DFT results

DFT-PBEsol predicts that B₂BaO₆Sc (space group R-3) (-2% uniaxial strain along [1-100]) has a calculated band-gap energy of 0.00 eV.
DFT-r2SCAN predicts that D03 Fe₃Si has an average DOS within approximately ±0.2 eV of the Fermi level of 0.656 states/eV per atom, a ⟨vF⟩ of 4.441 10⁵ m/s, a degree of spin polarisation around EF of -45.80 % and a maximum spin magnetic moment on a single atom of 2.713 Bohr magnetons. Experimentally, Fe3Si (Fm-3m) has an ordered moment of 2.2 μB (for Fe).
PET-OMat-S (machine-learned potential) predicts that SnGe5SeTe5 (space group Cm) has an average volume per atom of 28.6 Å³ per atom.
DFT-PBEsol gives B₆Nb₄V (space group Cmmm) a heat of formation of -0.81 eV atom⁻¹.
DFT-HSE06 gives TaV7 (space group I4/mmm) (+3% shear strain between [001] and [100]) an average DOS within approximately ±0.2 eV of the Fermi level of 1.255 states/eV per atom.
MACE-MPA-0 (machine-learned potential) gives OSc₂Y₂ (space group P4/mmm) an average volume per atom of 21.9 Å³ per atom.
AK13 gives CsCu₂P (space group I4₁/amd) a CBM effective mass of 0.54 m₀.
MACE-MPA-0 (machine-learned potential) predicts that Mn2PdNiSb2 (space group R3m) (+1% biaxial strain in the (0001) plane) has an average volume per atom of 19.0 Å³ per atom.
rVV10 predicts that GeSnTe₃ (space group P-31m) has an average volume per atom of 32.6 Å³ per atom.
DD-r2SCANH predicts that perovskite CdO₃Ti (space group Pnma) has a calculated band-gap energy of 3.97 eV. Experimentally, it has a band gap of 2.8 eV (powder, diffuse reflectance).
r2SCAN+rVV10 gives CuMn₃Pt₁₂ (space group P4/mmm) a magnetic moment of 0.83 μ_B/atom.
SCAN+rVV10 gives FeRh₂Zn (space group P4/mmm) a magnetic moment of 1.14 μ_B/atom.